Simulation summary

When SnZnS2 (R3m) is calculated with rev-vdW-DF2, the calculated energy gap is 0.98 eV.

We ran HSE06 on MgSc2HfN4 (magnesium scandium hafnium nitride) (P2/m, no. 10) and found that its calculated energy gap is 0.74 eV.

We ran rev-vdW-DF2 on RbCdCl3 (P63/mmc) and found that its calculated energy gap is 3.44 eV.

We ran HSE06 on α-WO3 (P4/ncc, no. 130) (ε = +3% along [110], all other strain components zero) (remark: doubtful) and found that its calculated energy gap is 1.72 eV. Experiment gives unstrained WO3 (P21/c) a band gap of 2.6 eV.

When ScS (scandium sulfide) (P-6m2, no. 187) is calculated with MS-B86bl, the calculated energy gap is 0.00 eV. When ScS (Fm-3m) is measured, the band gap is 0 eV (metallic, no gap).

We ran DD-r²SCANH+SOC on Li2Rb2TeSe (Imma, no. 74) (+1% uniaxial strain parallel to [001]) and found that its calculated energy gap is 3.84 eV.

When LiTlI2 (lithium thallium iodide) (Cmcm, no. 63) is calculated with HSE06, the calculated energy gap is 3.57 eV.

When stannite Cu2ZnGeS4 (I-42m) (+2.4% uniaxial strain along [001], other dimensions held) is calculated with HSE06, the calculated energy gap is 1.64 eV. Measurements on unstrained Cu2ZnGeS4 (stannite, I-42m) find a band gap of 2.25 eV (300 K, direct).